In the lab, La (Fm-3m) shows a volume of 37.13 Å³/atom (diffraction). Within PET-OMat-S (machine-learned potential), hcp lanthanum is found to have a volume of 37.6 Å³/atom.

Measurements on Ba2InSbSe5 (Cmc21) find a = 4.305, b = 18.968, c = 13.034 Å (153 K, diffraction, on the paper's own axes). Measurements on Ba2InSbSe5 (orthorhombic) find a density of 5.65 g/cm³ (153 K, calculated from X-ray cell). Ba2InSbSe5 (Cmc2_1, no. 36) was studied in DFT (LDA), where its lattice constant a equals 4.258 Å, its lattice constant b equals 18.75 Å, its lattice constant c equals 12.88 Å, its density equals 5.852 g/cm³, its mean distance to the nearest neighbour equals 2.761 Å and its shortest distance from Ba to its first shell of neighbours equals 3.208 Å.

In the lab, CuZn (Pm-3m) shows a volume of 12.77 Å³/atom (diffraction). B2 CuZn was studied in DFT-PBEsol, where its volume equals 12.4 Å³/atom.

Experimentally, BaZr0.5Sn0.5O3 (alloy, Pm-3m) has a band gap of 4.2 eV (UV-vis diffuse reflectance at room temperature). Within GLLB-SC, Ba2ZrSnO6 (P4/mmm, no. 123) is found to have a calculated band gap of 5.39 eV.

Cr2SSe (P3m1, no. 156) (on the lattice of Mn2SSe) was studied in WC, where its net moment equals 2.00 μB/atom.

Within PBE0@PBE, Ga4TeSe3 (P3m1, no. 156) is found to have a calculated band gap of 1.85 eV.

Within PET-OMat-S (machine-learned potential), a 2D sheet of iron selenide (+0.8% biaxial strain in its plane) (remark: without LO-TO splitting) is found to have a top optical phonon of 306 cm-1.

Within DFT-PBEsol, CrVP2 (Imm2, no. 44) is found to have an energy of formation of -0.73 eV/atom.

Ta2TiC2 (R-3m, no. 166) (on the lattice of Ta2VC2) was studied in WC, where its density of states at the Fermi level equals 0.219 states/eV per atom.

KAlTi2O6 (Pmm2, no. 25) was studied in SevenNet-0 (machine-learned potential) (remark: doubtful: it relaxed to a cell whose proportions differ from the given one's by over 8%), where its lowest optical phonon at the zone centre (negative if imaginary) equals 104.2 cm⁻¹.

Within DFT-PBE, Li2MgSn (Fm-3m) (on the lattice of Li2MgPb) is found to have a density of states within about 0.2 eV of the Fermi level of 0.261 states/eV per atom and a mean Fermi velocity of 7.826 10⁵ m/s.

When Be (P63/mmc) is measured, the volume is 8.11 Å³/atom (diffraction). Within DFT-PBE, face-centered cubic beryllium is found to have a volume of 7.8 Å³/atom.

Within PW91, L1₁-ordered PtCu is found to have a density of states within about 0.2 eV of the Fermi level of 0.416 states/eV per atom and a mean Fermi velocity of 7.614 10⁵ m/s.

Within DFT-PBEsol, InB3P4 (P-43m, no. 215) (remark: without LO-TO splitting) is found to have a top optical phonon of 644 cm-1.

Within CHGNet 0.3.0 (machine-learned potential), HfZr3S8 (P1, no. 1) (-1.6% uniaxial strain along [100]) is found to have a volume of 20.5 Å³/atom.

Within DFT-PBEsol, Pb2MnFeO6 (P4/mmm, no. 123) is found to have a density of states within about 0.2 eV of the Fermi level of 0.398 states/eV per atom, a spin polarisation near the Fermi level of 33.23 % and a largest spin moment on one atom of 2.728 μB.

As measured, unstrained SnO2 (P42/mnm) has an electron mass of 0.3 m_e (density-of-states). Within DFT-PBE, tin dioxide (I4/m, no. 87) (+0.8% uniaxial strain along [001]) is found to have a mean electron mass of 0.29 m_e.

Within DFT-r2SCAN, half-Heusler ZrCoBi (-0.5% uniaxial strain along [001]) is found to have a calculated band gap of 1.14 eV.

wurtzite aluminum antimonide (+4.5% shear strain between [11-20] and [0001]) was studied in SCAN, where its energy relative to the unstrained cell equals 4.802 meV/atom and its shear stress equals 1.158 GPa.

molybdenum (-1.2% uniaxial strain along [111]) was studied in DFT (LDA), where its density of states within about 0.2 eV of the Fermi level equals 0.618 states/eV per atom, its mean Fermi velocity equals 8.189 10⁵ m/s, its energy relative to the unstrained cell equals 2.190 meV/atom and its uniaxial stress, positive in tension equals -3.717 GPa.

Within PET-OMat-S (machine-learned potential), Sb3N5 (Imm2, no. 44) (remark: without LO-TO splitting) is found to have a top optical phonon of 811 cm-1.

hexagonal close-packed zirconium was studied in DFT-PBE (remark: without LO-TO splitting), where its top optical phonon equals 149 cm-1.

SnGeBi4Te8 (C2/m, no. 12) (-2.25% biaxial strain in the (001) plane, other dimensions held) was studied in GFN1-xTB (tight binding) (remark: doubtful: it relaxed to a cell whose proportions differ from the given one's by over 8%), where its energy relative to the unstrained cell equals 14.18 meV/atom and its mean in-plane stress, positive in tension equals -3.187 GPa.

Within DFT-PBE, VNb3P4 (Pmm2, no. 25) is found to have a density of 6.095 g/cm³, a mean distance to the nearest neighbour of 2.482 Å, a lattice constant a of 3.292 Å, a lattice constant b of 6.589 Å, a lattice constant c of 5.697 Å and a mean distance from the Nb site to its 6 nearest neighbours of 2.534 Å.

Within DFT-PBE, GeHf5N8 (Pm) (remark: doubtful) is found to have a hole mass (harmonic mean over directions) of 1.999 m_e.

Within DFT-PBEsol, osmium diselenide (Pnnm, no. 58) is found to have a density of 10.55 g/cm³, a mean distance to the nearest neighbour of 2.449 Å, a lattice constant a of 4.843 Å, a lattice constant b of 5.957 Å, a lattice constant c of 3.800 Å and a mean distance from the Os site to its 6 nearest neighbours of 2.461 Å.

Within PBE+D3(BJ), ScNbAs2Cl2 (P-6m2, no. 187) is found to have a lattice constant a of 3.142 Å, a lattice constant c of 13.94 Å, a density of 4.995 g/cm³ and a mean distance to the nearest neighbour of 2.663 Å.

Within HSE06@PBE, Zn4SiS6 (Cc, no. 9) is found to have a calculated band gap of 2.73 eV.

WSTe (P-3m1, no. 164) was studied in PBE+D3(BJ), where its volume equals 20.7 Å³/atom.

Within PET-OMat-S (machine-learned potential), VMoN2 (P-3m1) is found to have a volume of 9.4 Å³/atom.

Within PBE+D3(BJ), Sn5S3Se7 (Cm) is found to have an energy of formation of -0.41 eV/atom.

In experiments on Ni (Fm-3m), the volume is 10.94 Å³/atom (diffraction). hcp nickel (no spin) was studied in DFT-PBEsol, where its volume equals 10.4 Å³/atom.